B16Co7Sc11Zr (space group P6/mmm, no. 191); DFT (r2SCAN); density: 4.78 g/cm³; energy above competing phases: 80 meV/atom; cohesive energy: 5.85 eV/atom; states at Fermi level: 0.35 per eV per atom
I7ScTe (space group R-3, no. 148); r²SCAN+rVV10; magnetic moment: 0.00 μB/atom
CMgO5Si (space group C2, no. 5); r²SCAN+rVV10; calculated band gap: 4.81 eV
Sn5Te4 (space group P-3m1); r²SCAN+rVV10; volume: 32.4 Å³/atom
Fe6TiV (space group R-3m, no. 166); DFT (r2SCAN); formation energy: -0.06 eV/atom
AlSe3Ti (space group Cmc21, no. 36); r²SCAN+rVV10 (remark: the magnetic order is undecided); magnetic moment: 0.12 μB/atom
AlGa3O6 (space group C2/m, no. 12); DFT (r2SCAN); magnetic moment: 0.00 μB/atom
KMoO2 (space group R-3m, no. 166); the RPA on formation and cohesion (on r²SCAN's orbitals) (remark: from bcc Mo and O2 molecules); formation energy by the RPA: -1.63 eV per atom
Cu3S3V (space group Cmm2, no. 35); r²SCAN+rVV10; volume: 17.7 Å³/atom
MgFeVO4 (space group Imma); r²SCAN+U; calculated band gap: 0.50 eV
CrS (space group P21/c); DFT (r2SCAN); bulk modulus: 75 GPa
CoNTi (space group P4/nmm, no. 129); DFT-PBEsol; shear modulus: 151 GPa; Young's modulus: 378 GPa
MnTcO3 (space group R3c); DFT (r2SCAN); shear modulus: 78 GPa; Young's modulus: 208 GPa
CaMgZr2N4 (space group R-3m); hybrid DFT (HSE06); calculated band gap: 1.69 eV
N5SrVZr2 (space group I4/mcm, no. 140); DFT (r2SCAN); formation energy: -1.42 eV/atom
ScMnC2 (space group Amm2); DFT (r2SCAN) (remark: the magnetic order is undecided); magnetic moment: 0.00 μB/atom
Mn3As (space group P4/nmm); r²SCAN+rVV10 (remark: the magnetic order is undecided); magnetic moment: 0.00 μB/atom
O5SbW (space group P-1, no. 2); r²SCAN+rVV10; formation energy: -1.98 eV/atom
CuO4Y2 (space group Cmce, no. 64); hybrid DFT (HSE06); formation energy: -2.82 eV/atom
BiS4Te (space group C2, no. 5); r²SCAN+rVV10; magnetic moment: 0.00 μB/atom
Fe5Mn (space group F-43m, no. 216); revTPSS; density: 8.12 g/cm³; states at Fermi level: 1.20 per eV per atom
yttria (Y2O3) (space group P63/mmc, no. 194); DFT (r2SCAN); calculated least direct gap: 3.93 eV [lab value: Y2O3 (bixbyite, Ia-3): band gap = 5.5 eV]
HfSiY2 (space group Pbcm, no. 57); DFT (r2SCAN) (remark: the magnetic order is undecided); largest atomic moment: 0.40 μB; magnetisation: 0.00 T; size of the spin polarisation at Fermi level: 0.00 %; lead of parallel spins over the best other order: -1 meV per magnetic atom
CrF6Hf (space group I4/mmm, no. 139); DFT (r2SCAN); volume: 17.2 Å³/atom
In10SnS14 (space group Pm); r²SCAN+rVV10; bulk modulus: 46 GPa
Fe4Ni2Y9 (space group P-1, no. 2), double counting: fixed, bands: pbesol, kelvin: 600; PBEsol+DMFT at 600 K with a fixed double counting, paramagnetic; paramagnet's gap by DMFT: 0.0 eV; mass enhancement by DMFT: 1.85; electronic heat capacity coefficient γ by DMFT, per formula unit: 100.1 mJ/(mol K²); paramagnet's largest lasting local moment along one axis by DMFT: 1.21 μB; largest instantaneous local moment along one axis by DMFT: 2.12 μB
N6P3Sc (space group P21, no. 4), spin-unpolarized; r²SCAN+rVV10; volume: 10.9 Å³/atom
Mn3Ta2Zr2 (space group I4/mmm, no. 139); DFT (r2SCAN); shear modulus: 61 GPa; Young's modulus: 157 GPa
Al6Cs5F30Li3Ti (space group Cm, no. 8); hybrid DFT (HSE06); calculated band gap: 6.60 eV
Ni3P3V (space group Pnma, no. 62); r²SCAN+rVV10; largest atomic moment: 0.66 μB; magnetisation: 0.00 T; size of the spin polarisation at Fermi level: 0.00 %; lead of parallel spins over the best other order: -12 meV per magnetic atom
C2Cr2Nb (01-12) (space group P-3m1, no. 164), spin-unpolarized; DFT-PBEsol; surface energy: 2.59 J/m2
Be3Te13Zn10 (space group R3, no. 146); r²SCAN+rVV10; density: 5.58 g/cm³; energy above competing phases: 7 meV/atom; cohesive energy: 2.84 eV/atom